Simulation summary

With vdW-DF, we obtain for rhombohedral perovskite LaCoO₃ a calculated E_gap of 0.00 eV. In the lab, LaCoO3 (R-3c) shows a band gap of 0.3 eV (at an unstated temperature, by optical conductivity).
Calculations on the Zr-Au-Ga compound ZrAuGa₂ (P4/mmm, no. 123) (under 1.5 GPa pressure) with HSE06 yield a wavenumber of the lowest-lying optical phonon at the Brillouin zone centre (negative if imaginary) of 66.82 cm^-1.